{"formula": "rutile SnO2", "sg": "P4_2/mnm", "case": "-1% (001) biaxial strain", "xc": "MACE-MPA-0+D3(BJ) (machine-learned potential)", "average volume per atom [Å³/atom]": 12.2, "lab value": "unstrained SnO2 (P42/mnm): volume = 11.97 Å³/atom (diffraction)"}
{"formula": "W2HfS4Se2", "sg": "Cm", "xc": "PBE+D3(BJ)", "average volume per atom [Å³/atom]": 19.4}
{"formula": "K2BiCPO7", "sg": "P21/m", "xc": "GGA-PBEsol", "average volume per atom [Å³/atom]": 17.0}
{"formula": "SiO2", "sg": "P6_222", "case": "uniaxial [1-100] strain of -0.75%", "xc": "BKS (force field)", "average volume per atom [Å³/atom]": 13.8, "lab value": "unstrained SiO2 (P6222): volume = 13.23 Å³/atom (diffraction)"}
{"formula": "InSbSe2Te", "sg": "R3m", "xc": "PET-OMat-S+D3(BJ) (machine-learned potential)", "average volume per atom [Å³/atom]": 27.4}
{"formula": "body-centered cubic Al", "case": "at 2 GPa", "xc": "PET-MAD-S 1.6 (machine-learned potential)", "average volume per atom [Å³/atom]": 15.9, "lab value": "Al (Fm-3m) at ambient pressure: volume = 16.41 Å³/atom (diffraction)"}
{"formula": "Ta3Zr2CrN6", "sg": "P3m1", "xc": "PET-OMat-S (machine-learned potential)", "average volume per atom [Å³/atom]": 11.2}
{"formula": "ordered Zr0.5Ti0.5Se2", "sg": "P2/m", "case": "+2.4% (100) biaxial strain", "xc": "PBE+D3(BJ)", "average volume per atom [Å³/atom]": 23.2, "lab value": "unstrained Zr0.5Ti0.5Se2 (P2/m): volume = 23.13 Å³/atom (diffraction)"}
{"formula": "Ta3W2Pt5", "sg": "P4/mmm", "xc": "GGA-PBEsol", "average volume per atom [Å³/atom]": 15.5}
{"formula": "β-LiAlH4", "xc": "PET-MAD-S 1.6 (machine-learned potential)", "average volume per atom [Å³/atom]": 8.9, "lab value": "LiAlH4 (P21/c): volume = 11.47 Å³/atom (diffraction)"}
{"formula": "BaTe2", "sg": "I4/mcm", "case": "-1% (001) biaxial strain", "xc": "PET-OMAD-S (machine-learned potential)", "average volume per atom [Å³/atom]": 36.9}
{"formula": "L10 CoPt", "sg": "P4/mmm", "xc": "GGA-PBEsol", "average volume per atom [Å³/atom]": 13.0, "lab value": "volume = 13.34 Å³/atom (diffraction)"}
{"formula": "HfNbC2", "sg": "Pmmn", "xc": "PET-OMat-S (machine-learned potential)", "average volume per atom [Å³/atom]": 11.9}
{"formula": "ScGe2TaO6", "sg": "Fm-3m", "case": "at 3 GPa", "xc": "GGA-PBEsol", "average volume per atom [Å³/atom]": 12.5}
{"formula": "Li2AsCl", "sg": "P-6m2", "xc": "r²SCAN", "average volume per atom [Å³/atom]": 18.9}
{"formula": "anti-Ruddlesden-Popper Ca4Sb2O", "sg": "I4/mmm", "xc": "MACE-MPA-0+D3(BJ) (machine-learned potential)", "average volume per atom [Å³/atom]": 25.1, "lab value": "volume = 25.53 Å³/atom (diffraction)"}